DFT results

r²SCAN+rVV10 gives the scandium niobium aluminum carbide Sc$_{2}$NbAlC [P4/mmm, no. 123] a mean atomic volume of 17.0 Å³/atom.
r²SCAN+rVV10 predicts that alpha-MgH$_{2}$ has a mass per unit volume of 1.46 g cm⁻³, an energy relative to the most stable decomposition products of -274 meV per atom and a cohesion energy of 2.44 eV per atom. Experimentally, MgH2 (P42/mnm) has a density of 1.45 g/cm³ (tetragonal, 298 K) and a cohesive energy of 658.3 kJ/mol, or 2.274 eV per atom (298 K).
HSE06+D3 predicts that YMgCI [P-3m1] has a formation energy from the elements of -0.73 eV per atom.
r2SCAN meta-GGA predicts that MgCdSe$_{4}$C$_{4}$N$_{4}$ [P-1, no. 2] has a mass per unit volume of 3.14 g cm⁻³, an energy relative to the most stable decomposition products of 353 meV per atom and a cohesion energy of 4.44 eV per atom.
r²SCAN, from the optical spectrum predicts that MgAuIn intermetallic [F-43m, no. 216] has a free-carrier plasma energy of 7.63 eV.
r2SCAN meta-GGA predicts that Na$_{2}$ZrHg$_{3}$ intermetallic [P4/mmm, no. 123] has a mean atomic volume of 23.3 Å³/atom.
r2SCAN meta-GGA gives MgPt$_{4}$In$_{4}$ intermetallic [R-3m, no. 166] a mass per unit volume of 12.50 g cm⁻³, an energy relative to the most stable decomposition products of 51 meV per atom, a cohesion energy of 4.41 eV per atom and an electronic DOS g(E$_{F}$) of 0.37 per eV per atom.
r2SCAN meta-GGA gives LiOs2Be7Si2 [P3m1] a ρ(300 K) of 47.2 μΩ·cm.
r2SCAN meta-GGA gives InNaSeS [R3m, no. 160] an effective mass of electrons of 0.40 mₑ.
GGA-PBEsol gives PbSn(PO4)2 [R-3] (window: 120 400) a phonon frequency ω of the strongest Raman-active mode with 120 < ω < 400 cm⁻¹ of 375 cm-1, a scattering efficiency S of the strongest band at Raman shifts from 120 to 400 cm⁻¹ of 273.0 10⁻⁹ per cm and steradian, a combined scattering efficiency of all Raman peaks from 120 to 400 cm⁻¹ (longitudinal optical phonons omitted) of 396.7 10⁻⁹ per cm and steradian, a Raman area ratio A$_{peak}$/A$_{total}$ (strongest peak within 120–400 cm⁻¹ over full spectrum) of 44 % and a highest Γ-point phonon frequency without LO–TO splitting of 1124 cm-1.
r²SCAN, of the electrons alone, at long wavelengths predicts that Cs3Sc3Zr2S10 [Cm] has a birefringence of 0.493 and an index of refraction of 2.288.
r2SCAN meta-GGA predicts that BaSn$_{4}$O$_{8}$B$_{2}$ [C2/c, no. 15] has a mass per unit volume of 4.55 g cm⁻³, an energy relative to the most stable decomposition products of 134 meV per atom and a cohesion energy of 5.33 eV per atom.
HSE06 hybrid DFT gives the potassium hafnium fluoride K$_{2}$HfF$_{6}$ [P-3m1, no. 164] a theoretical band gap of 9.52 eV.
r2SCAN meta-GGA gives LaMgAg intermetallic [P-62m, no. 189] a formation energy from the elements of -0.27 eV per atom.
r²SCAN+rVV10 gives the rubidium tantalum selenide Rb$_{3}$TaSe$_{4}$ [Pnma, no. 62] a mass per unit volume of 4.49 g cm⁻³, an energy relative to the most stable decomposition products of -171 meV per atom and a cohesion energy of 4.06 eV per atom.
r²SCAN with independent particles and r²SCAN's gap, where absorption reaches 1 per μm predicts that the sodium platinum telluride Na$_{2}$PtTe$_{2}$ [Cmc2$_{1}$, no. 36] (gap: own, wavelength: 2000, thickness: 500) (remark: by direct transitions alone, 0.57 eV above the indirect gap) has an E(α = 1 μm⁻¹) of 1.53 eV.
r²SCAN+rVV10 gives Nb$_{2}$O$_{3}$Br$_{4}$ [C2, no. 5] a theoretical band gap of 2.11 eV.
r2SCAN meta-GGA predicts that TaNb$_{2}$Pd$_{2}$ intermetallic [I4/mmm, no. 139] has an RMS Fermi velocity v$_{F}$,rms of 4.64 10⁵ m/s.
r²SCAN+rVV10 gives ZnHgGeSe$_{4}$ [I-4, no. 82] an electron effective mass for density of states calculations of 0.13 mₑ, a smallest principal value of the conduction-band effective mass tensor of 0.12 mₑ, a m*$_{e}$ along the heaviest axis of 0.19 mₑ, an energy separation to the next conduction band at the CBM of 2.08 eV, a DOS effective mass m$_{d}$* for holes of 1.32 mₑ and a minimum eigenvalue of the hole effective-mass tensor of 0.60 mₑ.
r2SCAN meta-GGA gives MnFeIr4 [P4/mmm] a largest site-resolved magnetic moment of 3.36 μB, a μ_0M_s of 0.00 T, an absolute spin polarisation at the Fermi level of 0.0 % and an energy gain of the FM state over the most stable alternative spin configuration of -167 meV per magnetic atom.
r2SCAN meta-GGA gives ScOF [I4$_{1}$md, no. 109] a theoretical band gap of 5.07 eV.
GGA-PBE predicts that the barium rhodium germanide BaRh$_{2}$Ge$_{2}$ [I4/mmm, no. 139] has a mass per unit volume of 7.51 g cm⁻³, an energy relative to the most stable decomposition products of -155 meV per atom, a cohesion energy of 4.91 eV per atom and an electronic DOS g(E$_{F}$) of 0.25 per eV per atom.
r2SCAN meta-GGA gives the ytterbium gallium silicide Yb$_{2}$GaSi$_{2}$ [P4/mbm, no. 127] a formation energy from the elements of -0.62 eV per atom.
HSE06 hybrid DFT gives NaSbTe2 [R-3m] a theoretical smallest direct band-gap energy E$_{g}$,dir of 1.47 eV. In the lab, NaSbTe2 (alloy, Fm-3m) shows a band gap of 0.47 eV.